ordered In0.2Al0.8P [I-4], (100) surface, 17.5 Å slab
functional: rMS-RPBEl
calculated E_g: 1.1 eV

BaAg4As2 [P42/mnm], (001) surface, 4.3 Å film
functional: HSE
calculated E_g: 1.5 eV

Sc2O2ClBr [Pmm2], sheet, 1 layer
functional: LDA
calculated E_g: 3.1 eV

Mg2Si (dimagnesium silicide) [Fm-3m]
functional: HSEsol
calculated E_g: 0.5 eV
experiment: band gap = 0.78 eV (0 K)

GaIn4P2As3 [C2]
functional: HISS
calculated E_g: 1.2 eV

HgCd2Te3 [Cc]
functional: HSE
calculated E_g: 0.9 eV

PtNb2 [I4/mcm]
functional: HISS
calculated E_g: 0.0 eV
experiment: PtNb2 (P42/mnm): band gap = 0 eV (a metal, no gap)

IrGe [Pnma], (100) surface, 13.9 Å slab
functional: HISS+SOC
calculated E_g: 0.0 eV
experiment: bulk IrGe (Pnma): band gap = 0 eV (a metal, no gap)

BiSc2S [R-3m], (11-20) surface, 3.8 Å slab
functional: HISS
calculated E_g: 0.0 eV

TlIO4 (thallium metaperiodate) [I41/a]
functional: GGA-PBEsol
calculated E_g: 1.6 eV

Ru4MnV5 [P4/mmm], (101) surface, 11.5 Å slab
functional: HSE
calculated E_g: 0.0 eV

PtLa3Te2, thin (100)-oriented layer, ~9 Å thick, indexed on the ordered crystal's axes, outermost Te replaced by S
functional: r²SCAN
calculated E_g: 0.0 eV

PtSrAs [P-6m2], (11-20) surface, 6.4 Å slab
functional: HSE
calculated E_g: 0.0 eV
experiment: bulk PtSrAs (P63/mmc): band gap = 0 eV (a metal, no gap)

SnAuAg2 [Cmcm]
functional: HSE
calculated E_g: 0.0 eV

SrHI (strontium hydride iodide) [P4/nmm], isolated sheet, 2-layer-thick film
functional: r²SCAN+D3(BJ)-ATM
calculated E_g: 4.2 eV

CdCu2SiS2Se2 [Fmm2], (110) surface, 13.9 Å slab
functional: HISS
calculated E_g: 1.9 eV

SnInSrH [P3m1]
functional: HSE
calculated E_g: 0.8 eV

Al3NiRh2 [P4/mmm], (110) surface, 6.3 Å slab
functional: HSE
calculated E_g: 0.0 eV

Ag2KRbTe2 [P-3m1], (11-20) surface, 7.1 Å slab
functional: WC
calculated E_g: 1.5 eV

ZrTiSi, (001) film, about 7 Å thick (on the ordered crystal's own axes)
functional: WC
calculated E_g: 0.0 eV

GaAl2Zn3Ir6 [Cmmm]
functional: optB88-vdW
calculated E_g: 0.0 eV

Ga4In2Te3S3 [Cm], isolated sheet, number of layers: 1
functional: rVV10
calculated E_g: 1.2 eV

ZnNb [P4/nmm]
functional: HSE03
calculated E_g: 0.0 eV

V5Mo [C2/m], (100) surface, 11.0 Å film
functional: HISS
calculated E_g: 0.0 eV